At the bond-order (force field) level, Cd$_{2}$SeTe (R3m, no. 160) (biaxially strained by -1.2% in the (0001) plane) shows a V/N of 30 Å³ per atom.

At the PET-MAD-S 1.6 (machine-learned potential) level, Pt2Co2GeSi3 (Pm) (-2.4% biaxial strain in the (001) plane) shows a V/N of 13 Å³ per atom.

In the lab, ScN (Fm-3m) shows a volume of 11.39 Å³/atom (diffraction). According to DFT-PBEsol, ScN (Fm-3m, no. 225) has a V/N of 11 Å³ per atom.

According to MACE-MPA-0 (machine-learned potential), MgCu4Sn (F-43m) has a V/N of 15 Å³ per atom.

According to vdW-DF, Pb$_{2}$SeTe (R-3m, no. 166) has a V/N of 35 Å³ per atom.

Measurements on B13N2 (R-3m) at ambient pressure find a volume of 7.00 Å³/atom (297 K, diffraction). According to PET-OMAD-S (machine-learned potential), B$_{13}$N$_{2}$ (R-3m, no. 166) (P = 8 GPa) has a V/N of 7 Å³ per atom.

At the SevenNet-l3i5 (machine-learned potential) level, Cd$_{5}$S$_{4}$Se (R3m, no. 160) (biaxially strained by +0.8% in the (10-10) plane) shows a V/N of 27 Å³ per atom.

According to DFT-PBE, Pb2HfTiO6 (P4/mmm) has a V/N of 13 Å³ per atom.